DFT results

antifluorite Li2S was studied in WC, where its calculated widest gap in the density of states around EF equals 3.215 eV and its calculated highest occupied to lowest unoccupied eigenvalue gap equals 3.215 eV. Within HSEsol, an aluminum dopant on a germanium site (site 2 of 2) in Zr3Ge3N8 in C2 (1 in 6) is found to have a calculated widest gap in the density of states around EF of 2.207 eV, a calculated highest occupied to lowest unoccupied eigenvalue gap of 0.000 eV, a total magnetization of the cell of 1 μB and a maximum atom-resolved spin moment of 0.204 μB. A neutral oxygen monovacancy (next to 1 Mg and 3 Zn) in ZnMgO2 in P3m1 (32-atom cell) was studied in HSE06, where its calculated widest gap in the density of states around EF equals 2.643 eV and its calculated highest occupied to lowest unoccupied eigenvalue gap equals 2.643 eV. In the lab, Mg0.5Zn0.5O (alloy) shows a band gap of 4.5 eV (film, metastable solid solution). GeSi7 in R3m was studied in PBEsol0, where its calculated widest gap in the density of states around EF equals 1.701 eV and its calculated highest occupied to lowest unoccupied eigenvalue gap equals 1.701 eV. Within PBE, a neutral gallium monovacancy in AlGaO3 in R32 (40-atom cell) is found to have a calculated widest gap in the density of states around EF of 3.455 eV and a calculated highest occupied to lowest unoccupied eigenvalue gap of 0.000 eV. Experiment gives AlGaO3 (alloy, R-3c) a band gap of 6.45 eV (film, XPS energy-loss onset). Within HSE06, a neutral chlorine monovacancy (6-fold site) in Suzuki-type MnNa6Cl8 (30-atom cell) is found to have a calculated widest gap in the density of states around EF of 3.276 eV, a calculated highest occupied to lowest unoccupied eigenvalue gap of 0.623 eV, a total magnetization of the cell of 9 μB and a maximum atom-resolved spin moment of 4.487 μB. A neutral In-on-Al antisite (site 1 of 2) in Al2InGaO6 in R3 (40-atom cell) was studied in r2SCAN0, where its calculated widest gap in the density of states around EF equals 6.035 eV and its calculated highest occupied to lowest unoccupied eigenvalue gap equals 6.035 eV. Within r2SCAN+rVV10, a neutral oxygen interstitial in AlGa2In3As6 in Cm (36-atom cell) is found to have a calculated widest gap in the density of states around EF of 0.273 eV and a calculated highest occupied to lowest unoccupied eigenvalue gap of 0.273 eV. Within PBE, a neutral Se-on-S antisite (site 2 of 3) in WMoS3Se in P3m1 (24-atom cell) is found to have a calculated widest gap in the density of states around EF of 0.714 eV and a calculated highest occupied to lowest unoccupied eigenvalue gap of 0.714 eV. TeO2 in P43212 was studied in HSE06@PBE, where its calculated widest gap in the density of states around EF equals 3.907 eV and its calculated highest occupied to lowest unoccupied eigenvalue gap equals 3.907 eV. When it is measured, the optical gap is 3.5 eV. GeSi2N4 in P2_1/m was studied in PBEsol, where its calculated widest gap in the density of states around EF equals 3.650 eV and its calculated highest occupied to lowest unoccupied eigenvalue gap equals 3.650 eV. A neutral oxygen monovacancy in MgO in F-43m (32-atom cell) was studied in HSE06, where its calculated widest gap in the density of states around EF equals 3.153 eV and its calculated highest occupied to lowest unoccupied eigenvalue gap equals 3.153 eV. In experiments on undoped MgO (Fm-3m), the band gap is 7.8 eV. A neutral oxygen interstitial in ZrHf3O8 in Pmm2 (24-atom cell) was studied in PBE, where its calculated widest gap in the density of states around EF equals 4.205 eV and its calculated highest occupied to lowest unoccupied eigenvalue gap equals 4.205 eV. Ge3Si5 in Amm2 was studied in PBEsol, where its calculated widest gap in the density of states around EF equals 0.376 eV and its calculated highest occupied to lowest unoccupied eigenvalue gap equals 0.376 eV. Within PBEsol, Al6PAs5 in Pm is found to have a calculated widest gap in the density of states around EF of 1.232 eV and a calculated highest occupied to lowest unoccupied eigenvalue gap of 1.232 eV. A neutral La-on-Y antisite (site 3 of 3) in LaY3O6 in P3m1 (30-atom cell) was studied in B3LYP+D3(BJ), where its calculated widest gap in the density of states around EF equals 6.012 eV and its calculated highest occupied to lowest unoccupied eigenvalue gap equals 6.012 eV.